{"compound": "In2AlGaSb4", "space_group": "Pm", "method": "PET-OMAD-S (machine-learned potential)", "longitudinal speed of sound in a polycrystal [km/s]": 3.708, "transverse speed of sound in a polycrystal [km/s]": 1.987, "elastic Debye temperature [K]": 209.1}
{"compound": "Al₄As₃P", "space_group": "P4̄3m, No. 215", "method": "PET-OMat-S (machine-learned potential)", "longitudinal speed of sound in a polycrystal [km/s]": 6.161, "transverse speed of sound in a polycrystal [km/s]": 3.524, "elastic Debye temperature [K]": 410.9}
{"compound": "InN", "space_group": "F-43m", "method": "GFN1-xTB (tight binding)", "longitudinal speed of sound in a polycrystal [km/s]": 4.391, "transverse speed of sound in a polycrystal [km/s]": 2.235, "elastic Debye temperature [K]": 287.6, "observed": "InN (P63mc): Debye temperature = 660 K (298 K)"}
{"compound": "cubic BaZrO3", "space_group": "Pm-3m", "method": "rigid-ion Morse (force field)", "longitudinal speed of sound in a polycrystal [km/s]": 7.170, "transverse speed of sound in a polycrystal [km/s]": 4.096, "elastic Debye temperature [K]": 552.2, "observed": "Debye temperature = 544 K (from elastic constants, ultrasonic pulse echo)"}
{"compound": "Al3GaP4", "space_group": "P-43m", "method": "GGA-PBEsol", "longitudinal speed of sound in a polycrystal [km/s]": 7.319, "transverse speed of sound in a polycrystal [km/s]": 4.120, "elastic Debye temperature [K]": 499.5}
{"compound": "Ga₆PN₅", "space_group": "P31m, No. 157", "method": "MACE-MPA-0 (machine-learned potential)", "longitudinal speed of sound in a polycrystal [km/s]": 6.136, "transverse speed of sound in a polycrystal [km/s]": 3.567, "elastic Debye temperature [K]": 501.4}
{"compound": "AlGa₃PAs₂Sb", "space_group": "Cm, No. 8", "method": "PET-OMat-S (machine-learned potential)", "longitudinal speed of sound in a polycrystal [km/s]": 4.889, "transverse speed of sound in a polycrystal [km/s]": 2.860, "elastic Debye temperature [K]": 325.1}
{"compound": "In₂Ga₂N₃As", "space_group": "Cm, No. 8", "method": "PET-OMAD-S (machine-learned potential)", "longitudinal speed of sound in a polycrystal [km/s]": 4.943, "transverse speed of sound in a polycrystal [km/s]": 2.483, "elastic Debye temperature [K]": 329.9}